Calculated properties

We ran HSE06 on Cu2GeS3 (100) (Imm2) (film thickness 9.4 Å) and found that its electron affinity is 4.81 eV. We ran MS1 on intermetallic MnNi3 (I4/mmm) (remark: not the ground state) and found that its density of states within about 0.4 eV of the Fermi level is 0.836 states/eV per atom, its spin polarisation near the Fermi level is -41.59 % and its largest spin moment on one atom is 3.550 μB. In the lab, MnNi3 (alloy, Pm-3m) shows an ordered moment of 3.2 μB (for Mn, Neutron diffraction). When a neutral vacancy on the titanium sublattice (VTi) in titanium nickel arsenide TiNi5As (P4/mmm) (periodic cell with 28 atoms) is calculated with r2SCAN, the mean outward shift of the defect site's first shell of neighbours is -0.038 Å and the largest shift of a host atom is 0.045 Å. When the hafnium titanium telluride HfTi2Te6 (P-31m) is calculated with rVV10, the elastic constant C33 is 45.31 GPa, the elastic constant C44 is 14.73 GPa and the Poisson's ratio (Hill average) is 0.254. We ran HSE06 on intermetallic CaMgCu (100) (P4/nmm) (film thickness 4.2 Å) (remark: doubtful: it includes the strain energy of another functional's geometry) and found that its surface energy is 0.69 J/m2. When a lead-for-tin substitution (PbSn) in manganese tin germanide Mn3SnGe2 (P6/mmm) (substitution level 1/6) is calculated with vdW-DF2 (remark: doubtful: it includes the strain energy of another functional's geometry), the substitution energy is 0.58 eV. We ran HSE06+D3(BJ) on Cu substituting for Nb in 2H-NbSe2 (P63/mmc) (1 in 8) (remark: doubtful: the cells may differ in a second way, such as a distortion that only some of them made, so their differences needn't come from the stated change) and found that its density of states within about 0.4 eV of the Fermi level is 0.357 states/eV per atom. We ran HSE06 on an aluminum-for-nickel substitution (AlNi) in Ni2GeO4 (Fd-3m) (substitution level 1/8) (remark: doubtful: it includes the strain energy of another functional's geometry) and found that its substitution energy is -1.34 eV. When the (010) surface of BaCu2Al (Pmmn) (13.9 Å film) is calculated with PBEsol (remark: doubtful), the density of states within about 0.2 eV of the Fermi level is 0.587 states/eV per atom. We ran DD-r²SCANH on the gallium telluride Ga2Te5 (I4/m) and found that its calculated band gap is 1.59 eV. As measured, Ga2Te5 (I4/m) has a smallest direct gap of 1.36 eV (film, optical absorption corrected for scattering). When intermetallic ScPtIn2 (I4/mmm) is calculated with PBEsol, the shear modulus (Hill average) is 26.85 GPa, the Young's modulus (Hill average) is 72.88 GPa, the elastic constant C11 is 121.9 GPa, the elastic constant C12 is 50.31 GPa, the elastic constant C13 is 77.46 GPa and the elastic constant C33 is 117.6 GPa. We ran HSE06 on the (010) surface plane of hafnium tungsten carbide Hf3WC4 (C2/m) (film thickness 4.8 Å) and found that its work function is 3.67 eV. We ran HSE06 on a platinum-for-nickel substitution (PtNi) in intermetallic Mg5Ni (P-62m) (substitution level 1/6) and found that its density of states within about 0.4 eV of the Fermi level is 0.326 states/eV per atom. We ran r2SCAN on a zinc-for-cobalt substitution (ZnCo) in intermetallic La3Co2Sn7 (P2/m) (substitution level 1/4) and found that its density of states within about 0.4 eV of the Fermi level is 0.492 states/eV per atom. When CaAg2GeSi (I4mm) is calculated with r2SCAN, the energy of formation is -0.31 eV/atom. When a sheet of manganese tin sulfide Mn2SnS6 (C2/m) (1 layer thick) is calculated with HSE06, the largest spin moment on one atom is 3.451 μB. When Ba2SrCaSeS3 (Pm) is calculated with HSE06, the energy of formation is -2.27 eV/atom. We ran PBEsol on CuIn2Se3Cl (Cm) and found that its lowest optical phonon at the zone centre (negative if imaginary) is 39.04 cm⁻¹. When a silver-for-platinum substitution (AgPt) in strontium platinum hydride SrPtH4 (Immm) (substitution level 1/6) is calculated with HSE06, the calculated widest gap near the Fermi level is 2.382 eV and the calculated gap between filled and empty levels is 0.000 eV. We ran r2SCAN on rocksalt SnAs (Fm-3m) and found that its lattice constant a is 5.751 Å, its density is 6.762 g/cm³, its mean distance to the nearest neighbour is 2.875 Å and its shortest distance between two atoms is 2.875 Å. Experiment gives it a = 5.725 Å (rock salt). We ran r2SCAN on the strontium yttrium oxide SrY2O4 (Fd-3m) and found that its lattice constant a is 9.779 Å. We ran WC on TlGeVCl6 (P312) and found that its largest spin moment on one atom is 1.981 μB. We ran r2SCAN on intermetallic YPt2Pd (P4/mmm) and found that its density of states within about 0.4 eV of the Fermi level is 0.640 states/eV per atom. We ran r2SCAN on the ruthenium tantalum niobium carbide Ru2TaNbC3 (P-1) and found that its density is 10.25 g/cm³, its mean distance to the nearest neighbour is 2.089 Å, its lattice constant a is 5.387 Å, its lattice constant b is 6.123 Å, its lattice constant c is 6.126 Å and its mean distance from Ta to its 5 nearest neighbours is 2.223 Å.